DFT results

IrPb in P6_3/mmc by HISS → volume 20.4 Å3/atom; vs experimental value: volume = 19.21 Å³/atom (diffraction)
CaGa2Rh3 in P6/mmm by HSE (remark: doubtful) → density of electronic states g(E) within roughly 0.2 eV on either side of the Fermi level 0.339 states/eV per atom
As4Ga2HgSn in I-42m by GGA-PBEsol (remark: without LO-TO splitting) → highest-frequency Γ mode without LO–TO splitting 240 cm⁻¹
S6SnTaTi in P3m1 by BEEF-vdW (remark: doubtful: it relaxed to a cell whose proportions differ from the given one's by over 8%) → density of electronic states g(E) within roughly 0.2 eV on either side of the Fermi level 0.337 states/eV per atom
WZn2Ga in P4/mmm by LDA → ΔH_f 0.13 eV atom⁻¹
ordered Sn0.5Si0.5PbO4 in C2/m by LAK (remark: doubtful: it includes the strain energy of another functional's geometry) → ΔH_f -1.63 eV atom⁻¹
Co2InTi in Fm-3m by PBEsol+DMFT → largest persistent d-electron local moment in the paramagnet 0.472 Bohr magnetons, maximum instantaneous local moment of a d shell 1.594 Bohr magnetons, mass enhancement m*/m 1.949
PbSeSnTe in Pmm2 by GGA-PBEsol → volumetric mass density 7.227 g/cm³, nearest-neighbor distance averaged over all atoms 2.990 Å, length of lattice vector a 4.374 Å, b lattice parameter 6.204 Å, length of lattice vector c 4.508 Å, mean first-shell distance ⟨R⟩ for the Pb site 3.105 Å
FrI2Tl in R-3m by r²SCAN → maximum zone-centre vibrational frequency of the computational cell 66.49 cm⁻¹
Ba2O6SnZr in Fm-3m, at 4.5 GPa by HISS → calculated E_g 7.15 eV; vs experimental value: BaZr0.5Sn0.5O3 (alloy, Pm-3m) at ambient pressure: band gap = 4.2 eV (UV-vis diffuse reflectance at room temperature)
Ag2BaPd in R-3m by HSE → lowest q = 0 optical phonon frequency ν_opt (minus sign if imaginary) 38.40 cm⁻¹
Hf2Li3Se6Zr in P-31m by AM05+SOC (remark: doubtful: it includes the strain energy of another functional's geometry) → ΔH_f -1.32 eV atom⁻¹
Cs2PbBrI3 in Immm, +1.6% biaxial strain in the (001) plane, other dimensions held by GGA-PBEsol → E(ε) − E(0) 2.763 meV/atom, mean in-plane normal stress in the tension-positive convention 0.535 GPa
Au2CaSrZn in Imm2 by GGA-PBEsol → elastic Debye temperature θ_D 179.7 K
C3V2Zr4 in P31m by mBEEF → volume 14.9 Å3/atom
ZrIr2Zn in P4/mmm by HSE → elastic stiffness coefficient c13 197.3 GPa, elastic stiffness coefficient c33 293.5 GPa, elastic stiffness coefficient c44 109.7 GPa, Poisson's ratio ν_H in the Hill approximation 0.328, longitudinal wave velocity of the polycrystalline aggregate 4.800 km s⁻¹, polycrystalline transverse sound velocity 2.426 km s⁻¹
In in Cmcm by LDA (VWN) (remark: doubtful) → average Fermi velocity 13.31 10⁵ m/s
MgZn2SeTe2 in P3m1 by revTPSS → volume 28.0 Å3/atom
Ru5Ge in P2/m, +1% uniaxial strain along [010] by r²SCAN → length of lattice vector a 3.761 Å, b lattice parameter 3.822 Å, length of lattice vector c 6.063 Å, volumetric mass density 11.58 g/cm³, nearest-neighbor distance averaged over all atoms 2.608 Å, distance from germanium to the closest atom in its first coordination shell 2.681 Å
InO3Sc in Imma by r²SCAN → hole eff. mass (directional harmonic avg.) 1.127 mₑ
MgLa2SnO6 in R-3 by HISS → calculated E_g 7.09 eV
CuRh in I4_1/amd by HSE (remark: doubtful: it includes the strain energy of another functional's geometry) → ΔH_f 0.06 eV atom⁻¹
AlMgZn in Imma by PET-OMAD-S (machine-learned potential) → volume 17.1 Å3/atom
YGaAl3N5 in Imm2 by r²SCAN → static dielectric constant 10.2
BaGeP in P-6m2 by GGA-PBEsol → ΔH_f -0.64 eV atom⁻¹
ordered Ga0.5Al0.5P in Cm by GGA-PBEsol → lowest q = 0 optical phonon frequency ν_opt (minus sign if imaginary) 80.07 cm⁻¹, mean electronic dielectric constant ε_∞ 9.419, n_∞ (orientational average) 3.069
Ir2MoTi3 in Cmmm, +1% biaxial strain in the (001) plane by OFR2 → volume 14.9 Å3/atom
AgTa2 in P4/nmm by MACE-MPA-0 (machine-learned potential) → ΔH_f 0.14 eV atom⁻¹
Mg2HfZn3 in P4/mmm by r²SCAN → density of electronic states g(E) within roughly 0.2 eV on either side of the Fermi level 0.361 states/eV per atom
Cd4HgSe6Zn in P1 by PET-OMat-S+D3(BJ) (machine-learned potential) → ΔH_f -0.49 eV atom⁻¹
Lu3N2 in P-3m1 by GGA-PBEsol → density of electronic states g(E) within roughly 0.2 eV on either side of the Fermi level 0.264 states/eV per atom, ħω_p (directional average) 3.564 eV, ab-plane unscreened plasma frequency 4.204 eV, c-axis Drude plasma frequency 1.659 eV, ρ_0λ averaged over transport directions 21.42 10⁻¹⁶ Ω m², resistivity–mean free path product in the basal plane 15.38 10⁻¹⁶ Ω m²
HfTiRuZn in I4/mmm by GGA-PBEsol → calculated E_g 0.00 eV